DFT results

Q: What does DFT-PBE give for AuInSn$_2$ (space group P$\bar{3}$m1, No. 164)?
A: The E$_{form}$ is -0.1 eV atom⁻¹.

Task: estimate the MACE-MPA-0 (machine-learned potential) result for Sr$_2$TiPbO$_6$ (space group Amm2, No. 38) (at 3 GPa).
Answer: average volume per atom 14 Å³ per atom

Task: estimate the AM05 result for fcc Pd.
Answer: average volume per atom 14 Å³ per atom
In experiments on it, the volume is 14.71 Å³/atom (diffraction).

Q: What does DFT-PBEsol give for Ni$_2$NBr (space group P3m1, No. 156) (at 10 GPa)?
A: The density of electronic states g(E) within roughly 0.2 eV on either side of the Fermi level is 0.941 states/eV per atom.

Task: estimate the DFT-PBEsol result for LiNbO3 (space group Amm2).
Answer: average volume per atom 12 Å³ per atom
Experiment gives LiNbO3 (R3c) a volume of 10.62 Å³/atom (293 K, diffraction).

Q: What does DFT-PBEsol give for BaPb2As2O8 (space group P1) (+1% biaxial strain in the (010) plane)?
A: The conduction-band effective mass is 0.48 m_e.

Task: estimate the DFT-PBE result for Zn$_2$NiO$_3$ (space group P$\bar{3}$m1, No. 164).
Answer: conduction-band effective mass 0.22 m_e

Task: estimate the PBE+D4 result for AgBiCl$_4$ (space group C2/m, No. 12).
Answer: E$_{form}$ -0.9 eV atom⁻¹

Q: What does PET-OMAD-S (machine-learned potential) give for a two-dimensional structure of MoReS$_4$ (+0.5% uniaxial strain in its plane, at right angles to a shortest lattice vector)?
A: The strain energy E$_s$ is 0.226 meV atom⁻¹ and the in-plane uniaxial stress (+ tensile, − compressive) is 0.512 N/m.

Q: What does DFT-PBEsol give for Ba$_2$GaTaO$_6$ (space group Fm$\bar{3}$m, No. 225)?
A: The Hill-averaged shear modulus G$_H$ is 90.87 GPa, the E$_{VRH}$ is 231.2 GPa, the ν (Hill average) is 0.272, the longitudinal sound speed in the polycrystalline material is 6.041 km/s and the speed of sound (shear waves, polycrystal) is 3.379 km/s.

Task: estimate the DFT-PBE result for MnB$_2$ (space group P6/mmm, No. 191) (+3% biaxial strain in the (0001) plane).
Answer: magnetic moment 0.0 μ_B/atom
When unstrained MnB2 (AlB2 type, P6/mmm) is measured, the saturation moment per atom is 0.0633 μB.

Q: What does DFT-r2SCAN give for alpha-Ga4GeO8 (space group C2/m) (remark: doubtful: it includes the strain energy of another functional's geometry)?
A: The E$_{form}$ is -2.0 eV atom⁻¹.

Task: estimate the PBE0@PBE result for Na$_2$Ba$_6$BiAsO$_{12}$ (space group R$\bar{3}$, No. 148).
Answer: calculated minimum vertical band gap 4.546 eV

Task: estimate the DFT-PBEsol result for SrCo$_3$O$_4$ (space group Pm$\bar{3}$m, No. 221).
Answer: maximum local spin moment 2.599 Bohr magnetons

Task: estimate the DFT-PBE result for Lu$_2$Si$_2$O$_7$ (space group C2/m, No. 12) (on the lattice of In2Si2O7) (remark: doubtful).
Answer: reciprocal of the direction-averaged inverse hole effective mass 3.008 m_e

Q: What does DFT-r2SCAN give for Ni$_2$AgSn (space group Fm$\bar{3}$m, No. 225)?
A: The elastic constant C$_{44}$ is 77.01 GPa and the ν (Hill average) is 0.391.

Q: What does DFT-PBEsol give for a two-dimensional structure of MoSSe (-3% biaxial strain in its plane)?
A: The electron affinity χ is 3.9 eV.

Q: What does PBE0@PBE give for InGaP$_2$ (space group Cm, No. 8)?
A: The calculated E$_{gap}$ is 2.1 eV.
Experimentally, InGaP2 (phase not stated) has a band gap of 1.83 eV (p-type).

Task: estimate the DFT (LDA) result for Ti$_4$Si$_3$Ge (space group C2/m, No. 12) (remark: doubtful: it includes the strain energy of another functional's geometry).
Answer: energy relative to the ordered Fmmm structure -4.356 meV atom⁻¹

Q: What does DFT-PBE give for Ba$_2$LaAg$_3$O$_6$ (space group P4/mmm, No. 123) (remark: doubtful)?
A: The density of electronic states g(E) within roughly 0.4 eV on either side of the Fermi level is 0.141 states/eV per atom.

Task: estimate the DFT (LDA) result for TiWSi (space group P$\bar{6}$2m, No. 189) (remark: doubtful: it includes the strain energy of another functional's geometry).
Answer: E$_{form}$ -0.5 eV atom⁻¹

Task: estimate the SCAN result for Ni (space group Fm-3m).
Answer: average volume per atom 10 Å³ per atom
Measurements on it find a volume of 10.94 Å³/atom (293 K, diffraction).

Q: What does DFT-HSE06 give for Ga4Al2P3Sb3 (space group Pmm2) (remark: doubtful: it includes the strain energy of another functional's geometry)?
A: The total energy minus that of the P$\bar{4}$m2 configuration in which 44% of pairs are unlike is -0.208 meV atom⁻¹.

Task: estimate the PET-OMAD-S (machine-learned potential) result for rock-salt SnP (space group Fm-3m).
Answer: average volume per atom 21 Å³ per atom